Computed values

Experimentally, SiO2 (P63/mmc) has a volume of 15.23 Å³/atom (diffraction). Within Vashishta (force field), beta-tridymite SiO2 (P63/mmc) is found to have an average volume per atom of 17.1 Å^3/atom.
rhombohedral ordered MgS0.2Te0.8 (R3m) was studied in DFT-LDA, where its average volume per atom equals 30.2 Å^3/atom.